First-principles data

When Rh2O3(II)-type Fe2O3 is calculated with PBEsol, the density of states within about 0.4 eV of the Fermi level is 0.798 states/eV per atom, the spin polarisation near the Fermi level is -81.98 % and the largest spin moment on one atom is 0.945 μB. Measurements on Fe2O3 (α, corundum, R-3c) find an ordered moment of 5 μB (for Fe).
When AuSb2 (No. 225) is calculated with r2SCAN+D4, the volume is 26 Å³ per atom. When it is measured, the volume is 24.57 Å³/atom (diffraction).
When C2F6S2Se6Zn (No. 148) is calculated with rev-vdW-DF2, the formation energy is -0.6 eV per atom.
When GeSeU (No. 139) is calculated with HSE06, the net magnetic moment is 0.7 μB per atom.
When Cl6KNiY (No. 149) is calculated with r2SCANh, the net magnetic moment is 0.2 μB per atom.
We ran HSE06 on As6Ba3Ir3NiRu2 (No. 22) and found that its density of states within about 0.4 eV of the Fermi level is 0.435 states/eV per atom.
We ran PBEsol on UIr2Si2 (P4/nmm) (remark: not the ground state) and found that its density of states within about 0.2 eV of the Fermi level is 1.544 states/eV per atom, its spin polarisation near the Fermi level is 69.30 % and its largest spin moment on one atom is 1.113 μB. Measurements on it find an ordered moment of 0.1 μB (CaBe2Ge2 type, for U, neutron diffraction).
When VAg4 (C2/m) is calculated with HSE06, the calculated band gap is 0.0 eV.
We ran PET-MAD-S 1.6 (machine-learned potential) on LaNiAs2 (P4/nmm) (-1% biaxial strain in the (001) plane) and found that its volume is 20 Å³ per atom.
We ran HSE06 on a sheet of MoS4W and found that its electron affinity is 4.1 eV.
When MgPb2S4Zn (No. 82) (under an applied pressure of 1 GPa) is calculated with HSE06, the calculated smallest direct gap is 2.363 eV.
When FeMn4Ni4Ru3Sn4 (No. 215) is calculated with r2SCAN, the net magnetic moment is 1.3 μB per atom.
When AlAsIn2Sb2 (No. 22) (+3% [001] uniaxial strain) is calculated with MACE-MPA-0 (machine-learned potential), the volume is 25 Å³ per atom.
We ran PET-OMat-S (machine-learned potential) on Co2Cu3Ni2 (No. 44) and found that its volume is 11 Å³ per atom.
When GeMg4O8Si (No. 216) (-0.75% (001) biaxial strain) is calculated with PBEsol, the volume is 10 Å³ per atom.
We ran SevenNet-0 (machine-learned potential) on CdIrO5Sr2 (No. 71) (remark: without LO-TO splitting) and found that its highest zone-center phonon frequency is 685 cm⁻¹.
We ran r2SCAN+D3(BJ) on C14H16N2S6 (No. 2) (under an applied pressure of 4 GPa) and found that its mean electron effective mass is 1.35 electron masses.
When Cu3Al (P63/mmc) is calculated with r2SCAN, the volume is 12 Å³ per atom.
We ran PBEsol+D3(BJ)-ATM on GeSe2 (No. 122) (under an applied pressure of 2 GPa) (remark: doubtful: it relaxed to a cell whose proportions differ from the given one's by over 8%) and found that its hole mass (harmonic mean over directions) is 0.259 m_e.
We ran LDA on FeGa3 (No. 136) (+1.5% [100] uniaxial strain) and found that its calculated band gap is 0.4 eV.
We ran TASK on Al2Ga2Sb3As (P3m1) and found that its mean electron effective mass is 0.16 electron masses.
When NbO5Ta (No. 8) ([001]–[010] shear strain: +3%) is calculated with HSE06, the mean distance to the nearest neighbour is 1.855 Å, the shortest distance from O to its first shell of neighbours is 1.822 Å and the longest distance from O to its first shell of neighbours is 2.086 Å.
When Hf4Ru5Zn (No. 123) (under an applied pressure of 5 GPa) is calculated with PBEsol, the calculated band gap is 0.0 eV.
We ran HSE06 on Br2Cl4Pb3 (No. 164) and found that its lattice constant a is 5.012 Å, its lattice constant c is 12.61 Å, its density is 5.591 g/cm³ and its mean distance to the nearest neighbour is 3.022 Å.